{"compound": "K₆ZnS₄", "space_group": "No. 186", "system": "on the lattice of K6ZnSe4", "method": "HSE06@PBE", "theoretical min. direct gap [eV]": 2.716}
{"compound": "Pb7Bi4Se13", "space_group": "C2/m", "system": "-0.5% uniaxial strain along [100]", "observed": "unstrained Pb7Bi4Se13 (monoclinic, C2/m): band gap = 0.29 eV", "method": "GGA-PBEsol", "theoretical min. direct gap [eV]": 0.397}
{"compound": "BeSO₄", "space_group": "No. 82", "system": "-3% uniaxial strain along [110], other dimensions held", "method": "HSE06+D3(BJ)", "theoretical min. direct gap [eV]": 9.324}
{"compound": "ScGa5N6", "space_group": "P3m1", "method": "GGA-PBE", "theoretical min. direct gap [eV]": 1.867}
{"compound": "cubic Hf₃N₄", "observed": "band gap = 1.8 eV (cubic Th3P4 type, nearly direct; spectroscopy combined with theory, soft X-ray spectroscopy)", "method": "WC", "theoretical min. direct gap [eV]": 1.035}
{"compound": "Ag3CuCl2Br2", "space_group": "R-3m", "system": "at 4 GPa", "method": "GFN1-xTB (tight binding)", "theoretical min. direct gap [eV]": 1.228}
{"compound": "SiGeN₂O", "space_group": "No. 9", "system": "-1% uniaxial strain along [100]", "method": "HSE06@PBE", "theoretical min. direct gap [eV]": 5.284}
{"compound": "LiAgF₂", "space_group": "No. 8", "system": "-1.6% uniaxial strain along [100]", "method": "GGA-PBEsol", "theoretical min. direct gap [eV]": 1.082}
{"compound": "Ge11Si", "space_group": "P3m1", "method": "HSE06+D3(BJ)", "theoretical min. direct gap [eV]": 0.880}
{"compound": "Zr₂GeSiO₈", "space_group": "No. 82", "system": "-1% biaxial strain in the (100) plane", "method": "HSE06@PBE", "theoretical min. direct gap [eV]": 6.212}
{"compound": "InTe", "system": "free-standing 2D crystal, on the lattice of InSe", "method": "HSE", "theoretical min. direct gap [eV]": 2.608}
{"compound": "Ba₂BiTaO₆", "space_group": "No. 12", "system": "-0.5% biaxial strain in the (100) plane", "observed": "Ba2BiTaO6 (R-3): band gap = 3.2 eV (film, 40 nm, optical absorption)", "method": "HSE06@PBE", "remark": "doubtful: the step to a band edge, which was taken from another method's bands, may not hold here", "theoretical min. direct gap [eV]": 3.653}